First-principles data

When trigonal MgZn5O6 (magnesium zinc oxide) (P3m1) is calculated with DFT-r2SCAN, the lattice parameter a is 3.243 Å, the length of lattice vector c is 15.56 Å, the mass density is 5.240 g cm⁻³ and the mean nearest-neighbour distance is 1.970 Å.
We ran DFT-r2SCAN on rhombohedral NiCu2In4 intermetallic (R-3m) ((0001) plane strained biaxially by +3%) and found that its lattice parameter a is 4.352 Å, its length of lattice vector c is 25.30 Å, its mass density is 7.744 g cm⁻³, its mean nearest-neighbour distance is 2.562 Å, its shortest Cu nearest-neighbour distance is 2.377 Å and its maximum distance from Cu to its first-shell neighbors is 2.832 Å.
When TiCu4Al3 (I4/mmm) is calculated with DFT-PBEsol, the lattice parameter a is 4.022 Å, the length of lattice vector c is 13.00 Å, the mass density is 6.049 g cm⁻³ and the mean nearest-neighbour distance is 2.539 Å.
When α-O4Sr2V ((001) plane strained biaxially by +2%) is calculated with DFT-r2SCAN, the lattice parameter a is 3.869 Å, the length of lattice vector c is 12.49 Å, the mass density is 5.154 g cm⁻³, the mean nearest-neighbour distance is 2.098 Å, the shortest Sr nearest-neighbour distance is 2.477 Å and the maximum distance from Sr to its first-shell neighbors is 2.740 Å. As measured, unstrained O4Sr2V (I4/mmm) has a = 3.827, c = 12.548 Å (powder, 20 K, high-resolution synchrotron XRD).
We ran r2SCAN+D3(BJ) on trigonal PtS6Se2Sn3 (P3m1) (+1.2% [11-20] uniaxial strain) and found that its lattice parameter a is 3.672 Å, its length of lattice vector c is 23.41 Å, its mass density is 5.435 g cm⁻³, its mean nearest-neighbour distance is 2.543 Å, its shortest Sn nearest-neighbour distance is 2.561 Å and its maximum distance from Sn to its first-shell neighbors is 2.672 Å.
We ran DFT-r2SCAN on tetragonal Mg2Y6Ga3Si (magnesium yttrium gallium silicide) (I4mm) and found that its lattice parameter a is 5.138 Å, its length of lattice vector c is 21.77 Å, its mass density is 4.733 g cm⁻³ and its mean nearest-neighbour distance is 3.096 Å.
When orthorhombic Be2N3Sb (Cmc21) (at 10 GPa) is calculated with DFT-r2SCAN, the lattice parameter a is 8.928 Å, the lattice constant b is 5.108 Å, the length of lattice vector c is 4.834 Å, the mass density is 5.478 g cm⁻³, the mean nearest-neighbour distance is 1.765 Å and the average nearest-neighbor distance at the 4-coordinate Sb site is 1.978 Å.
We ran DFT-PBEsol on hexagonal Ca5Mg intermetallic (P-62m) and found that its lattice parameter a is 6.481 Å, its length of lattice vector c is 6.091 Å, its mass density is 1.684 g cm⁻³ and its mean nearest-neighbour distance is 3.672 Å.